- SnGa2O4 (space group Ama2): r2SCAN+D3(BJ)-ATM calculated widest gap near the Fermi level 3.502 eV, calculated gap between filled and empty levels 3.502 eV
- BaSr5TiO8 (space group P1), near pair: CAM-B3LYP calculated widest gap near the Fermi level 7.202 eV, calculated gap between filled and empty levels 7.202 eV
- ordered GaTe0.5Se0.5, neutral Te vacancy in a sheet, 32-atom supercell: r2SCAN+D3(BJ) calculated widest gap near the Fermi level 1.262 eV, calculated gap between filled and empty levels 1.262 eV
- In6TeO12 (space group R-3), S incorporated on the O sublattice (2-fold site), dopant: S, 4.17%: DFT-PBEsol calculated widest gap near the Fermi level 0.656 eV, calculated gap between filled and empty levels 0.656 eV
- WMoAs2Br2 (space group P3m1): r2SCAN+rVV10 calculated widest gap near the Fermi level 0.641 eV, calculated gap between filled and empty levels 0.641 eV
- MgSnZn2O4 (space group Pmm2), neutral Sn vacancy, 32-atom supercell: HSE06+D3(BJ) calculated widest gap near the Fermi level 0.497 eV, calculated gap between filled and empty levels 0.345 eV, largest spin moment on one atom 0.337 μB
- wurtzite GaAs (space group P63mc), W substituting for Ga, 1 in 24: RS-DDH (remark: doubtful: the k-mesh, or the interpolation on it, may be too coarse) calculated widest gap near the Fermi level 0.934 eV, net spin moment of the cell 3 μB, largest spin moment on one atom 1.397 μB [experimental value: undoped GaAs (cubic, F-43m): band gap 1.42 eV (direct)]
- wolframite indium tantalate (space group P2/c), H incorporated on the O sublattice (next to 1 In and 2 Ta), dopant: H, 12.5%: DFT-HSE06 calculated widest gap near the Fermi level 4.227 eV, calculated gap between filled and empty levels 0.000 eV
- silver aluminum selenide (space group P-4m2), Pb incorporated on the Ag sublattice, 1 of 8 replaced: DFT-HSE06 calculated widest gap near the Fermi level 1.892 eV, calculated gap between filled and empty levels 0.000 eV [experimental value: undoped AgAlSe2 (I-42d): band gap 2.55 eV]
- zinc cobaltite (space group I41/amd), Ir incorporated on the Co sublattice, 1 of 8 replaced: r2SCAN0 calculated widest gap near the Fermi level 3.277 eV, calculated gap between filled and empty levels 3.277 eV [experimental value: ZnCo2O4 (Fd-3m): band gap 1.3 eV (film, x-ray photoemission and absorption with optical spectroscopy)]
- Pb3CdSn3Te7 (space group P1): DFT-r2SCAN (remark: doubtful: the cell may not be fully relaxed) calculated widest gap near the Fermi level 0.368 eV, calculated gap between filled and empty levels 0.368 eV
- fergusonite lanthanum niobate (space group C2/c), Ni incorporated on the Nb sublattice, 1 of 4 replaced: DD-RSH-CAM (remark: doubtful) calculated widest gap near the Fermi level 3.017 eV [experimental value: undoped LaNbO4 (monoclinic fergusonite, C2/c): band gap 4.35 eV (powder, UV-vis diffuse reflectance)]
- Sr2HFCl2 (space group P-4m2), neutral Cl vacancy, 24-atom cell: DD-RSH-CAM calculated widest gap near the Fermi level 3.975 eV, calculated gap between filled and empty levels 2.252 eV, net spin moment of the cell 1 μB, largest spin moment on one atom 0.016 μB
- K3Cu2O4 (space group Cmcm), neutral K vacancy (6-fold site), 36-atom cell: HISS (remark: doubtful) calculated widest gap near the Fermi level 2.404 eV
- IGZO (space group R3m), Nb incorporated on the In sublattice, 1 of 4 replaced: DFT-HSE06 (remark: doubtful: the moment doesn't fit the electron count, so bands are partly filled on this k-mesh) calculated widest gap near the Fermi level 3.128 eV, calculated gap between filled and empty levels 0.000 eV, net spin moment of the cell 1.75 μB, largest spin moment on one atom 1.311 μB [experimental value: undoped InGaZnO4 (R-3m): band gap 3.27 eV (powder, optical gap)]
- Cd3STe2 (space group Imm2), Cl incorporated on the S sublattice, 1 of 5 replaced: DFT-HSE06 calculated widest gap near the Fermi level 1.315 eV, calculated gap between filled and empty levels 0.000 eV
- LaTlSe2 (space group R-3m), neutral Se-on-Tl antisite defect, 28-atom supercell: DFT-r2SCAN calculated widest gap near the Fermi level 1.294 eV, calculated gap between filled and empty levels 0.468 eV
- MgBeSe2 (space group Cm), neutral Mg vacancy (site 2 of 2), 48-atom cell: r2SCANh calculated widest gap near the Fermi level 2.682 eV, net spin moment of the cell 2 μB, largest spin moment on one atom 0.410 μB
- aluminum tetraoxycarbide (space group Cmc21): RS-DDH calculated widest gap near the Fermi level 6.426 eV, calculated gap between filled and empty levels 6.426 eV
- InGa3Se4, sheet: DFT-HSE06 calculated widest gap near the Fermi level 2.556 eV, calculated gap between filled and empty levels 2.556 eV
- ordered In0.25Ga0.25Al0.5P (space group P-4m2): DFT-HSE06 calculated widest gap near the Fermi level 2.212 eV, calculated gap between filled and empty levels 2.212 eV
- chalcopyrite copper aluminum diselenide, Ni incorporated on the Cu sublattice, dopant: Ni, 25%: DFT (LDA) (remark: doubtful) calculated widest gap near the Fermi level 0.350 eV [experimental value: undoped CuAlSe2 (I-42d): band gap 2.67 eV (direct)]
- InGa2As2Sb (space group I-4m2), Mg incorporated on the Ga sublattice, 1 of 10 replaced: r2SCAN+D3(BJ) calculated widest gap near the Fermi level 0.220 eV, calculated gap between filled and empty levels 0.000 eV
- ordered Mg0.5Cd0.5Se (space group P-4m2), P incorporated on the Se sublattice, 1 of 16 replaced: r2SCAN+rVV10 calculated widest gap near the Fermi level 1.703 eV, calculated gap between filled and empty levels 0.000 eV
- La3NbO7 (space group Cmcm), Ce incorporated on the La sublattice (4-fold site), 1 of 12 replaced: DFT-HSE06 calculated widest gap near the Fermi level 2.551 eV, calculated gap between filled and empty levels 1.605 eV, largest spin moment on one atom 0.974 μB [experimental value: undoped La3NbO7 (phase not stated): band gap 3.9 eV (powder)]
- Rb3BAs2 (space group C2/c), Ga substituting for B, 25% Ga: DD-RSH-CAM+SOC (remark: doubtful: differences from other cells or methods may come from unequal k-meshes, smearings or other settings) calculated widest gap near the Fermi level 2.514 eV, calculated gap between filled and empty levels 2.514 eV
- As14BeTe20 (space group R-3): r2SCAN+D3(BJ) calculated widest gap near the Fermi level 0.343 eV, calculated gap between filled and empty levels 0.000 eV
- ordered Y3Sc0.5Al0.5N4 (space group P2/m): DFT-HSE06 calculated widest gap near the Fermi level 1.135 eV, calculated gap between filled and empty levels 1.135 eV
- ordered Ga0.25Al0.75P0.5Sb0.5 (space group Cm), Sn incorporated on the Sb sublattice (site 2 of 2), 1 of 12 replaced: DFT-PBEsol (remark: doubtful) calculated widest gap near the Fermi level 0.215 eV
- Hf3PtS8 (space group P-3m1), Ga incorporated on the Pt sublattice, 1 of 4 replaced: vdW-DF-cx (remark: doubtful) calculated widest gap near the Fermi level 0.396 eV
- RbNaS (space group P4/nmm), Pt incorporated on the Na sublattice, 1 of 8 replaced: DFT-HSE06 (remark: doubtful) calculated widest gap near the Fermi level 1.445 eV
- ordered Mg0.25Cd0.5Zn0.25O (space group C2/m): DFT-PBEsol calculated widest gap near the Fermi level 0.541 eV, calculated gap between filled and empty levels 0.541 eV